{"formula": "Pb₂HfTiO₆", "sg": "P4mm, no. 99", "xc": "DFT-HSE06", "theoretical energy band gap [eV]": 2.9}
{"formula": "Sn₅Zn₂O₇", "sg": "C2/m, no. 12", "xc": "DFT-PBEsol", "theoretical energy band gap [eV]": 0.4}
{"formula": "Ba₂ZrSnO₆", "sg": "Fm3̄m, no. 225", "xc": "WC", "theoretical energy band gap [eV]": 4.0, "observed": "BaZr0.5Sn0.5O3 (alloy, Pm-3m): band gap = 4.2 eV (UV-vis diffuse reflectance at room temperature)"}
{"formula": "GeSi2O6", "sg": "C222", "case": "+1.5% uniaxial strain along [010]", "xc": "HSEsol", "theoretical energy band gap [eV]": 6.1}
{"formula": "cubic sodium tetraselenoantimonate", "case": "+2.4% biaxial strain parallel to (001)", "xc": "PBE+D3(BJ)", "theoretical energy band gap [eV]": 0.9}
{"formula": "sodium biselenate", "sg": "P2₁/c, no. 14", "xc": "PBE0@PBE", "theoretical energy band gap [eV]": 6.6}
{"formula": "cubic barium zirconium oxide", "sg": "Pm3̄m, no. 221", "case": "P4mm before relaxation", "xc": "DFT-PBEsol", "theoretical energy band gap [eV]": 3.2, "observed": "band gap = 5.0 eV (perovskite, powder, optical spectroscopy)"}
{"formula": "WGeSi", "sg": "I4mm, no. 107", "case": "[100], [001] shear strain component = +2.25%", "xc": "revTPSS", "theoretical energy band gap [eV]": 0.0}